Computed values

| crystal | symmetry | case | method | remark | result | lab value |
|---|---|---|---|---|---|---|
| PtO2 | - | two-dimensional crystal, on the lattice of SnO2 | DFT-PBEsol | doubtful | electron affinity 5.41 eV | - |
| tetragonal Sc5Pt4Ga | No. 123 | - | DFT-HSE06 | - | computed band gap 0.00 eV | - |
| orthorhombic Ga4AlInN6 | No. 65 | - | DFT-r2SCAN | - | lowest optical phonon at the zone centre (negative if imaginary) 122.5 cm⁻¹ | - |
| tetragonal Cu2NiSn | No. 129 | - | DFT-PBEsol | - | density 9.503 g/cm³; mean distance to the nearest neighbour 2.597 Å; lattice constant a 3.868 Å; lattice constant c 7.113 Å; mean distance from the Cu site to its first shell of neighbours 2.708 Å | - |
| YIn3AlN5 | R3m | - | DFT-PBEsol | - | mean electron mass 0.09 electron masses | - |
| Li4OBr2 | I4/mmm | - | AM05 | - | hole mass (harmonic mean over directions) 1.721 m_e | - |
| orthorhombic SrEuPd2As2 | No. 44 | - | HISS | - | net moment 1.15 μB per atom | - |
| orthorhombic In2Al3As4Sb | No. 44 | - | optB88-vdW | - | energy of formation -0.39 eV per atom | - |
| monoclinic C5H5FIN | No. 11 | at 4.5 GPa | r2SCAN+D3(BJ) | - | computed smallest direct gap 2.031 eV | - |
| cubic CrIr2Ge | No. 225 | - | WC | - | energy of formation -0.01 eV per atom | - |
| orthorhombic Ca5Ga2P4 | No. 64 | - | DFT-PBEsol | - | density of states within about 0.4 eV of the Fermi level 0.204 states/eV per atom | - |
| tetragonal In4MnPd5 | No. 123 | - | SevenNet-l3i5 (machine-learned potential) | not the ground state | lowest optical phonon at the zone centre (negative if imaginary) 34.72 cm⁻¹ | - |
| hexagonal KBeP | No. 194 | - | MACE-MPA-0 (machine-learned potential) | - | bulk modulus 51 GPa | - |
| monoclinic Mo5Ni2 | No. 12 | - | DFT-PBEsol | - | density of states within about 0.2 eV of the Fermi level 0.827 states/eV per atom | - |
| Ti3VSe3Te5 | P3m1 | - | BEEF-vdW | doubtful: it includes the strain energy of another functional's geometry | energy of formation -0.64 eV per atom | - |
| trigonal MgTiCl6 | No. 147 | - | DFT-r2SCAN | - | energy relative to the R-3 order -27.20 meV/atom | - |
| orthorhombic SnS | No. 44 | - | DFT-HSE06 | doubtful | computed band gap 0.26 eV | SnS (α, herzenbergite): band gap 1.1 eV (bulk) |
| monoclinic Ag2PbSiSe2Te2 | No. 5 | - | DFT-r2SCAN | - | hole mass (harmonic mean over directions) 0.506 m_e | - |
| Ba2Al2O5 | P4/mmm | at 20 GPa | PET-MAD-S 1.6 (machine-learned potential) | - | bulk modulus 216 GPa | - |
| AgH4C2N3Te2 | P21/c | - | r2SCAN+D3(BJ) | - | energy of formation 0.00 eV per atom | - |
| trigonal Co8NiAg | No. 156 | - | DFT-r2SCAN | doubtful: it includes the strain energy of another functional's geometry | energy of formation 0.11 eV per atom | - |
| Cu2GeP2 | I-42d | - | rSCAN | doubtful: it includes the strain energy of another functional's geometry | energy of formation -0.02 eV per atom | - |
| ε-Cu3Sn | No. 59 | - | SevenNet-0 (machine-learned potential) | - | volume 14.5 Å³ per atom | volume 14.05 Å³/atom (diffraction) |
| monoclinic Hf3Zr2N4 | No. 12 | +1.2% biaxial strain in the (001) plane | DFT-r2SCAN | - | density of states within about 0.2 eV of the Fermi level 0.374 states/eV per atom; energy relative to the unstrained cell 4.977 meV/atom; mean in-plane stress, positive in tension 5.091 GPa | - |
| tetragonal LiBGeO4 | No. 82 | +1% biaxial strain in the (110) plane | HSE06@PBE | - | computed band gap 6.60 eV | - |
| Ba2CuNi3P8 | P-4m2 | -2.4% uniaxial strain along [110] | DFT-r2SCAN | - | density of states within about 0.4 eV of the Fermi level 0.316 states/eV per atom; energy relative to the unstrained cell 3.876 meV/atom; uniaxial stress, positive in tension -2.944 GPa | - |
| rhombohedral FrCrS2 | No. 166 | - | DFT-r2SCAN | - | volume 24.0 Å³ per atom | - |
| tetragonal YFe2Ge2 | No. 139 | +2.25% biaxial strain in the (001) plane | DFT-r2SCAN | doubtful: it relaxed to a cell whose proportions differ from the given one's by over 8% | density of states within about 0.2 eV of the Fermi level 0.404 states/eV per atom; spin polarisation near the Fermi level -28.99 %; largest spin moment on one atom 2.758 μB; energy relative to the unstrained cell 10.50 meV/atom; mean in-plane stress, positive in tension 4.370 GPa | - |
| Nb6FeRu | Pm-3 | - | PET-OMat-S (machine-learned potential) | - | lowest optical phonon at the zone centre (negative if imaginary) 123.8 cm⁻¹ | - |
| tetragonal WSiSe | No. 129 | - | DFT (LDA) | - | volume 16.7 Å³ per atom | - |
| cubic Ba4As2S | No. 227 | - | DFT-r2SCAN | - | hole mass (harmonic mean over directions) 1.653 m_e; shear modulus (Hill average) 6.70 GPa; Young's modulus (Hill average) 18.60 GPa; elastic constant C11 32.99 GPa; elastic constant C12 25.32 GPa | - |
| rhombohedral Te3P4 | No. 166 | - | BEEF-vdW | doubtful | density of states within about 0.4 eV of the Fermi level 0.255 states/eV per atom | - |